First-principles data

compound & space group & system & experimental value & method & remark & result \\
\hline
Mg3CdZn2S6 & P3m1 & - & - & r2SCAN meta-GGA & - & hole effective mass (harmonic mean over directions) 0.659 m_0 \\
monoclinic ordered Ge$_{0.5}$Si$_{2.5}$N$_{4}$ & Pm, no. 6 & ε$_{biax}$ = +2% in the (001) plane & - & HSE06@PBE & - & calculated smallest valence-to-conduction band gap at the same k-point 5.554 eV \\
orthorhombic BiSbS$_{3}$ & Pmc2$_{1}$, no. 26 & - & - & HSE06@PBE & - & calculated smallest valence-to-conduction band gap at the same k-point 1.937 eV \\
orthorhombic ordered In$_{0.5}$Ga$_{0.25}$Al$_{0.25}$N & Aem2 & - & - & PET-OMAD-S (machine-learned potential) & - & cell volume per atom 13.0 Å3/atom \\
monoclinic AgH$_{4}$GaO$_{4}$ & P2/m, no. 10 & 3 GPa & - & PBE+D3(BJ) & doubtful: the differences between the cells may be largely numerical noise or rounding & electron band mass 0.36 m_0 \\
rock-salt lead(II) telluride & Fm$\bar{3}$m, no. 225 & ε$_{biax}$ = +1% in the (001) plane & unstrained PbTe (Fm-3m): band gap 0.31 eV (direct) & WC & - & calculated bandgap 0.67 eV \\
SiO2 & P6222 & - & volume 13.23 Å³/atom (diffraction) & PBE+D3 & - & cell volume per atom 13.9 Å3/atom \\
tetragonal NiCuK$_{4}$F$_{8}$ & P4/mmm, no. 123 & - & - & PBE+U & - & cell volume per atom 15.8 Å3/atom \\
hexagonal Ni2In & P63/mmc & - & - & DFT (PBE) & doubtful & density of states N(E) averaged over approximately E$_{F}$ ± 0.2 eV 0.657 states/eV per atom \\
hexagonal ordered Hg$_{0.5}$Zn$_{0.5}$Se & P6$_{3}$mc, no. 186 & P3m1 ordered phase, 50% dissimilar pairs & - & DFT (PBE) & - & total energy with respect to the P3m1 configuration with 25% unlike-atom pairs 1.526 meV atom⁻¹ \\
AuB3O6 & C2 & - & - & DFT (PBE) & - & formation energy from the elements -1.67 eV/atom \\
Pt$_{6}$GaPb & P4/mmm & +0.5% biaxial strain in the (100) plane & - & r2SCAN meta-GGA & - & calculated bandgap 0.00 eV \\
cubic Ge$_{2}$Si & Fm$\bar{3}$m, no. 225 & - & - & DFT (PBE) & without LO-TO splitting & ω$_{max}$(Γ) 215 cm⁻¹ \\
HfTiS2Se2 & - & sheet, +1.5% uniaxial strain along a shortest lattice vector & - & DFT (PBE) & doubtful & ionization potential 5.70 eV \\
trigonal PtTiRb$_{4}$Br$_{12}$ & P$\bar{3}$m1, no. 164 & +1.6% biaxial strain in (0001), no Poisson relaxation & - & DFT (PBEsol) & - & electron band mass 0.84 m_0 \\
tetragonal Sn$_{3}$PbBa$_{2}$O$_{9}$ & P4/mmm, no. 123 & +1% uniaxial strain parallel to [100] & - & DFT (PBE) & - & strain energy E$_{s}$ 0.833 meV atom⁻¹; uniaxial stress (tension positive) 2.017 GPa \\
beta-tin(IV) nitride & - & - & - & r2SCAN meta-GGA & doubtful & hole effective mass (harmonic mean over directions) 2.409 m_0 \\
tetragonal VLuS$_{4}$ & I4$_{1}$/amd, no. 141 & -3% uniaxial strain parallel to [110] & - & RPBE & - & hole effective mass (harmonic mean over directions) 1.278 m_0 \\
rhombohedral NbTaK$_{2}$O$_{6}$ & R3m, no. 160 & - & - & HSE06@PBE & - & calculated smallest valence-to-conduction band gap at the same k-point 4.076 eV \\
rhombohedral Mn$_{2}$BiSbO$_{6}$ & R3, no. 146 & - & - & MACE-MPA-0 (machine-learned potential) & - & cell volume per atom 12.9 Å3/atom \\
trigonal Sn$_{2}$V$_{2}$S$_{7}$Se & P3m1, no. 156 & -2% uniaxial strain parallel to [11$\bar{2}$0] & - & PBE+D3(BJ) & - & largest on-site spin moment 1.016 μ_B; strain energy E$_{s}$ 2.714 meV atom⁻¹; uniaxial stress (tension positive) -2.358 GPa \\
RhTe2 & Pa-3 & - & - & r2SCAN meta-GGA & - & density of states N(E) averaged over approximately E$_{F}$ ± 0.4 eV 0.625 states/eV per atom \\
rhombohedral GaBAsSb & R3m, no. 160 & - & - & DFT (PBE) & - & cell volume per atom 20.3 Å3/atom \\
rhombohedral ScAuNI & R3m, no. 160 & - & - & rev-vdW-DF2 & - & cell volume per atom 19.0 Å3/atom \\